DFT results

With r²SCANh, we obtain for monoclinic Ti<sub>2</sub>PoO<sub>6</sub> in C2/c, #15 a calculated electronic band gap of 3.78 eV. Calculations on tetragonal NH<sub>4</sub>ZnF<sub>3</sub> in P-4m2, #115 with HSE06 yield a calculated electronic band gap of 6.20 eV. Calculations on PdAl4 in Ccce with r2SCAN yield a ρ<sub>calc</sub> of 4.11 g/cc, an energy above the lowest-energy combination of other phases of 215 meV per atom, an atomization energy per atom of 3.88 eV per atom and a DOS at the Fermi level of 0.39 per eV per atom. With r²SCAN with independent particles and HSE06's gap, at long wavelengths, we obtain for hexagonal WTe<sub>2</sub> (tungsten ditelluride) in P6<sub>3</sub>/mmc, #194 a static birefringence Δn (IPA) of 0.454 and an index of refraction n(λ → ∞) at the independent-particle level of 3.98. Calculations on tetragonal MgInGaSnP<sub>4</sub> in I-4, #82 with HSE06 yield a V/N of 23.9 Å3/atom. With r²SCAN+rVV10, we obtain for Al2Si5C5N2 in R3m a V/N of 10.3 Å3/atom. With r²SCAN+rVV10, we obtain for tetragonal ordered Ge<sub>0.25</sub>Si<sub>0.75</sub>S<sub>2</sub> in P-4, #81 an elastic shear modulus of 21 GPa and an E of 52 GPa. With r2SCAN, we obtain for monoclinic Sc<sub>6</sub>C<sub>2</sub>O<sub>2</sub>N in C2/m, #12 an elastic shear modulus of 108 GPa and an E of 259 GPa. With HSE06, we obtain for hexagonal LuAlO<sub>3</sub> (LuAP) in P6<sub>3</sub>/mmc, #194 an ε<sub>inf</sub> of 3.43, a frequency of the lowest Γ-point optical mode of 84 cm⁻¹ and a maximum phonon frequency ω<sub>max</sub> at Γ (with NAC) of 858 cm⁻¹. Calculations on orthorhombic CsCuO(301) surface in Pnma, #62 with r²SCAN+U yield a surface energy σ of 0.32 J/m2. Calculations on hexagonal SmN (samarium nitride) in P6<sub>3</sub>mc, #186 with r2SCAN yield a V/N of 18.8 Å3/atom. As measured, SmN (Fm-3m) has a volume of 15.89 Å³/atom (diffraction). With r2SCAN, we obtain for Hg2MnTe3 in Imm2 a maximum local moment m<sub>max</sub> of 4.35 μ_B, a spontaneous magnetization of 0.00 T and an energy of the lowest non-ferromagnetic order relative to the ferromagnetic state of -31 meV per magnetic atom. With HSE06, we obtain for cubic Zn<sub>7</sub>CoTe<sub>8</sub> in F-43m, #216 a calculated band gap including spin-orbit coupling of 1.94 eV. With r²SCAN+rVV10, we obtain for orthorhombic MgAlNOF<sub>6</sub> in Ima2, #46 a formation energy from the elements of -2.89 eV per atom. Calculations on orthorhombic AlSBr in Pna2<sub>1</sub>, #33 with HSE06+D3 yield a net magnetization of 0.00 Bohr magnetons per atom. Calculations on hexagonal Sr<sub>2</sub>AlRhO<sub>6</sub>(10-12) surface in P6<sub>3</sub>/mmc, #194 with r2SCAN yield a surface energy σ of 1.17 J/m2. Calculations on chalcopyrite magnesium silicon nitride (temperature: 300, grain: 20) with r²SCAN+rVV10 yield a c-axis lattice thermal conductivity at room temperature from the Boltzmann transport equation with r2SCAN of 59.51 W/(m K). In the lab, MgSiN2 (Pna21) shows a thermal conductivity of 21.9 W/(m K) (ceramic). With rev-vdW-DF2, we obtain for rhombohedral AlSb(BO<sub>3</sub>)<sub>2</sub> in R-3, #148 a V/N of 10.0 Å3/atom. With r2SCAN, we obtain for Mn3Co8Si5 in Pm-3m a V/N of 10.8 Å3/atom. Calculations on hexagonal Hf<sub>2</sub>InP in P6<sub>3</sub>/mmc, #194 with r2SCAN yield a ρ<sub>calc</sub> of 10.15 g/cc, an energy above the lowest-energy combination of other phases of 20 meV per atom, an atomization energy per atom of 5.49 eV per atom and a DOS at the Fermi level of 0.29 per eV per atom. Calculations on Li₅ErO₄ in P2/c with a learned potential, on a structure that the potential relaxed and DFT didn't yield a volume after relaxation with a machine-learning interatomic potential instead of DFT of 9.49 Å3/atom, a MLIP formation energy (MLIP-relaxed structure, no DFT relaxation) of -2.524 eV per atom and a ML-potential decomposition energy (negative if stable, structure relaxed by the potential and not by DFT) of 36 meV per atom. Calculations on tetragonal BiCd<sub>2</sub>BF<sub>4</sub> in I-4, #82 with a fit to the RPA's screening (on r²SCAN's bands) yield a screening wavenumber of 0.99 Å⁻¹. Calculations on AuGaO2 in R-3m (temperature: 300) with r2SCAN yield a c-axis lattice thermal conductivity at room temperature from the Boltzmann transport equation with r2SCAN of 27.69 W/(m K). Calculations on orthorhombic Ba<sub>2</sub>GeS<sub>4</sub> in Pnma, #62 with r2SCAN yield a calculated electronic band gap of 2.77 eV.